Simulation summary

With LDA, we obtain for Ag2CuIn in P4/mmm, tetragonal a lowest optical phonon at the zone centre (negative if imaginary) of 86.41 cm⁻¹. With MS-PBEl, we obtain for MgO6SiY2 in I4/m, tetragonal (remark: doubtful) a hole mass (harmonic mean over directions) of 2.413 m_e. With PBEsol+SOC, we obtain for AgCoHf4 in P4/mmm, tetragonal a density of states within about 0.4 eV of the Fermi level of 0.729 states/eV per atom, a largest spin moment on one atom of 0.632 μB and a largest orbital moment on one atom, in size of 0.045 μB. With PBEsol, we obtain for CuNa5O4 in C2/m, monoclinic (remark: doubtful) a static permittivity of 9. Calculations on CoGeTa in P4/nmm, tetragonal with r²SCAN yield a volume of 14 Å³/atom. Calculations on MgTiPdIn in F-43m with PET-MAD-S 1.6 (machine-learned potential) (remark: without LO-TO splitting) yield a top optical phonon of 266 cm-1. Calculations on ordered Cs0.5Rb0.5CdP in P4mm, tetragonal with PET-MAD-S 1.6 (machine-learned potential) yield a volume of 29 Å³/atom. With r²SCAN, we obtain for Rh3W in Pm-3m, cubic an electron-phonon coupling constant λ of 0.446 and an electrons' mean free path at 300 K of 6.465 nm. With HSE06, we obtain for CaGePRu2 in Fmm2, orthorhombic a volume of 17 Å³/atom. Calculations on RbKNa2MgZn3P4 in Cm with LDA (remark: doubtful: it includes the strain energy of another functional's geometry) yield an energy of mixing from K2Na2MgZn3P4 and Rb2Na2MgZn3P4 in the Fmm2 structure of 3.236 meV/atom. With HSE06, we obtain for CrIr5 in Cmmm, orthorhombic an energy of formation of -0.1 eV/atom. Calculations on Ca2Rh3Li in R-3m with HSE06 yield a transverse speed of sound in a polycrystal of 2.453 km/s and an elastic Debye temperature of 311.8 K. With r²SCAN, we obtain for K3SSc3Se2Te3 in Cm, monoclinic (uniaxial strain ε = +1.6% along [100]) an energy relative to the unstrained cell of 1.423 meV/atom and a uniaxial stress, positive in tension of 0.994 GPa. With LDA, we obtain for InGa3As3Sb in P3m1 (remark: without LO-TO splitting) a top optical phonon of 263 cm-1. Calculations on B2AsN in P-4m2 (+1.5% biaxial strain in the (001) plane) with HSE06 yield a lowest optical phonon at the zone centre (negative if imaginary) of 329.3 cm⁻¹. Calculations on Ge2W in P6_222, hexagonal with HSE06 yield a volume of 15 Å³/atom. Calculations on CdPb4STe4 in R3m, rhombohedral (+3.6% shear deformation between [11-20] and [1-100]) with HSE06 yield a theoretical smallest direct gap of 1.163 eV, an energy relative to the unstrained cell of 1.313 meV/atom and a shear stress of 0.390 GPa. With SevenNet-0 (machine-learned potential), we obtain for Sc4Se4TeS in C2/m a bulk modulus of 40 GPa. When PtTe2 (layered 1T, P-3m1) is measured, the band gap is 0.5 eV (monolayer, scanning tunneling spectroscopy). Calculations on moncheite (PtTe2) (+0.75% shear deformation between [1-100] and [11-20]) with WC yield a theoretical band gap of 0.0 eV. Calculations on ordered WVS0.5Se3.5 in P3m1, trigonal with HSE06 yield a theoretical band gap of 0.0 eV. Calculations on BiEu2Sb2 in Immm, orthorhombic with MACE-MPA-0 (machine-learned potential) yield a volume of 32 Å³/atom. Calculations on Al4GaInN3P3 in Cm, monoclinic with r²SCAN yield a hole mass (harmonic mean over directions) of 0.477 m_e, a highest zone-centre vibration of the computed cell of 702.5 cm⁻¹ and an energy of mixing from Ga2Al4N3P3 and In2Al4N3P3 in the Cm structure of -3.425 meV/atom. With HSE12s, we obtain for AgIn2LiS3Se in P1, triclinic a theoretical band gap of 2.4 eV. With B1WC, we obtain for GaPS2Se2 in C2, monoclinic a theoretical smallest direct gap of 3.074 eV. Calculations on ScNiZn4 in P-6m2 with r²SCAN yield a density of 6.836 g/cm³, a mean distance to the nearest neighbour of 2.540 Å, a lattice constant a of 4.967 Å, a lattice constant c of 4.152 Å and a mean distance from the Sc site to its 18 nearest neighbours of 3.114 Å. With HSE06, we obtain for Ga2Se2Te in I4_1md, tetragonal (uniaxial strain ε = -1% along [001]) a theoretical band gap of 2.6 eV. Calculations on Al5AsN4 in Imm2, orthorhombic with r²SCAN yield a lowest optical phonon at the zone centre (negative if imaginary) of 123.3 cm⁻¹. With PBEsol, we obtain for Al2As3In in Imm2, orthorhombic (-2.4% (001) biaxial strain) a lowest optical phonon at the zone centre (negative if imaginary) of 60.48 cm⁻¹, a mean lattice thermal conductivity at 300 K of 18.81 W/(m K) and a mean lattice thermal conductivity at 300 K with a single isotope of each element of 18.83 W/(m K). With B3PW91, we obtain for ordered Mg0.5Hg0.5Se in Pmn2_1, orthorhombic a theoretical band gap of 1.7 eV. With PBEsol+SOC, we obtain for CePPd in P6_3/mmc, hexagonal a density of states within about 0.2 eV of the Fermi level of 2.724 states/eV per atom, a largest spin moment on one atom of 0.686 μB and a largest orbital moment on one atom, in size of 0.499 μB. Calculations on CsLi2F3 in I4/mmm with HSE06 yield a theoretical band gap of 9.4 eV. With DSH, we obtain for BaS4SrTi in P2_1/m, monoclinic a theoretical band gap of 3.9 eV.